First-principles data

DFT (PBE) gives TaNb2SiB (Pmc2_1) a volume of 14.3 Å³ per atom.
DFT (PBE) predicts that Sr2Sb2Te (I4/mmm) has a volume of 34.1 Å³ per atom.
r2SCAN+rVV10 predicts that Cs2CrAs2 (Ibam) has a volume of 35.3 Å³ per atom.
DFT (PBEsol) gives SrHgSn (P6_3mc) a volume of 27.9 Å³ per atom.
DFT (PBE) predicts that gadolinium oxyselenide (P-3m1) has a volume of 18.3 Å³ per atom. When it is measured, the volume is 17.81 Å³/atom (diffraction).
r2SCAN meta-GGA gives YbOCl (R-3m) a volume of 19.0 Å³ per atom.
r2SCAN meta-GGA gives MgAgAs-type LuNiSb a volume of 20.1 Å³ per atom. Experiment gives it a volume of 20.04 Å³/atom (diffraction).
r2SCAN meta-GGA predicts that GdMg4Cu2Au2 (I4/mmm) has a volume of 18.3 Å³ per atom.
r2SCAN meta-GGA gives Sr2ZrGeO6 (I4/m) a volume of 12.4 Å³ per atom.
r2SCAN meta-GGA gives Ca2Ni3Ge2 (R-3m) a volume of 18.5 Å³ per atom.
r2SCAN meta-GGA predicts that Cs2Ni(PO4)(OH) (P2_1/m) has a volume of 16.2 Å³ per atom.
r2SCAN meta-GGA gives Y6Fe13Sb (I4/mcm) a volume of 18.3 Å³ per atom.
r2SCAN meta-GGA predicts that lithium beryllium silicate (I-42m) has a volume of 8.6 Å³ per atom. Experiment gives Li2BeSiO4 (Pc) a volume of 8.88 Å³/atom (diffraction).
DFT (PBE) predicts that D019 Ti3Sn has a volume of 18.0 Å³ per atom.
r2SCAN+U gives K3Cu3Mn2O10 (Cm) a volume of 12.8 Å³ per atom.
DFT (PBE) gives K4TiSe4 (P-42_1c) a volume of 34.8 Å³ per atom.
r2SCAN meta-GGA gives Na2Fe3As4 (Ibam) a volume of 18.9 Å³ per atom.
r2SCAN meta-GGA predicts that RbBF4 (F-43m) has a volume of 16.5 Å³ per atom. Experiment gives RbBF4 (Pnma) a volume of 15.61 Å³/atom (diffraction).
r2SCAN+rVV10 gives RbOsCl6 (C2/c) a volume of 25.7 Å³ per atom.
DFT (PBE) gives HfNb2Sn (P42/mmc) a volume of 19.8 Å³ per atom.
DFT (PBEsol) predicts that TiFeB (Pnma) has a volume of 10.2 Å³ per atom.
r2SCAN meta-GGA predicts that Ti4CN3 (I4/mmm) has a volume of 9.6 Å³ per atom.
r2SCAN+U gives BaFe4O7 (Pmmn) a volume of 13.3 Å³ per atom. In the lab, BaFe4O7 (P63/m) shows a volume of 13.27 Å³/atom (diffraction).
r2SCAN+rVV10 predicts that ordered Cs0.5K0.5O (P-62m) has a volume of 20.8 Å³ per atom.
r2SCAN meta-GGA predicts that orthorhombic bismuth manganite has a volume of 12.1 Å³ per atom.
r2SCAN meta-GGA predicts that NbMn6Ga2Ge4 (P6/mmm) has a volume of 14.1 Å³ per atom.
r2SCAN+rVV10 gives Te6BrCl2 (Cm) a volume of 32.5 Å³ per atom.
r2SCAN meta-GGA gives LBO (lithium triborate) a volume of 8.9 Å³ per atom. As measured, it has a volume of 9.02 Å³/atom (148 K, diffraction).
r2SCAN+U predicts that Cs4NiO5 (C2/m) has a volume of 25.3 Å³ per atom.
r2SCAN meta-GGA predicts that CoTiVS4 (Cm) has a volume of 16.4 Å³ per atom.
r2SCAN+U+rVV10 gives K3NaFeCl6 (C2) a volume of 34.2 Å³ per atom. In experiments on K3NaFeCl6 (R-3c), the volume is 26.28 Å³/atom (diffraction).
r2SCAN+rVV10 gives AgAuBr3Cl (Cc) (no spin) a volume of 26.7 Å³ per atom.